1. tetragonal Ca4BiTe2Br [I4/mmm], As dopant on a Bi site (As_{Bi}), 1/5 substitution: HSE06 calculated widest gap in the density of states around EF 1.847 eV, calculated ε(lowest unoccupied) − ε(highest occupied) 1.847 eV
2. YCuOSe [P4/nmm], (100) surface, 7.7 Å film: HSE06 calculated band gap 1.9 eV; vs experiment: bulk YCuOSe (P4/nmm): optical gap = 2.58 eV (polycrystal, bulk sample)
3. tetragonal UAsS [P4/nmm]: rVV10 formation energy -1.3 eV/atom
4. Mg5PdAg4 intermetallic, film with its surfaces parallel to the (101) planes, approximately 13 Å thick, {510} in cubic notation, with gold replacing the outermost silver: PBEsol E_vac − EF 3.9 eV
5. Sr2Rh5Zn5 [Pmmm], Na substituting for Sr (next to 12 Rh and 6 Zn), 1 in 4: PBEsol lattice parameter a 4.040 Å, b-axis lattice constant 5.487 Å, c-axis lattice parameter 9.133 Å, mean dopant-site bond length (CN = 18) 3.241 Å, change in cell volume per atom -0.946 %
6. orthorhombic Fe6PdNi5 intermetallic [Cmmm], (010) facet, d_slab = 5.3 Å: PBEsol+DMFT calculated band gap 0.0 eV
7. trigonal LaScPd2Ga2 intermetallic [P-3m1]: PET-MAD-S 1.6 (machine-learned potential) average volume per atom 20 Å³ per atom
8. open-framework silicon (Si24) [Cmcm]: r2SCAN average volume per atom 22 Å³ per atom; vs experiment: Si (Fd-3m): volume = 20.02 Å³/atom (300 K, diffraction)
9. tetragonal rubidium chromium hydride (Rb2CrH5) [P4/mmm]: PBEsol+SOC (remark: not the ground state) maximum local spin moment 2.878 μ_B, maximum absolute local orbital moment 0.016 μ_B
10. tetragonal BaSr4Ca intermetallic [P4/mmm]: PBEsol elastic constant C33 16.42 GPa, elastic constant C44 14.12 GPa, polycrystalline Poisson's ratio ν (Hill average) 0.284
11. trigonal SrCu2GeS4 [P3_221], neutral S on the Cu site (S_{Cu}), supercell size: 24 atoms, reference: pure elements: mBEEF (remark: doubtful: it includes the strain energy of another functional's geometry) E_form 1.9 eV
12. rhombohedral ordered MgSe0.25Te0.75 (11-20) surface [R3m], d_slab = 8.9 Å: PBEsol+D3(BJ) (remark: doubtful: it includes the strain energy of another functional's geometry) E_surf 0.6 J/m²
13. orthorhombic MgZn5GeO8 [Immm]: PBEsol formation energy -1.7 eV/atom
14. Au2Ag6Sb [Immm]: HISS calculated band gap 0.0 eV
15. cubic Mg3ZrIr4 intermetallic [Im-3m], neutral Ir on the Zr site (Ir_{Zr}), supercell size: 32 atoms, reference: pure elements: PET-MAD-S 1.6 (machine-learned potential) E_form 3.2 eV
16. monoclinic cesium iridium oxide (Cs4IrO4) [C2/m]: SevenNet-0 (machine-learned potential) formation energy -1.2 eV/atom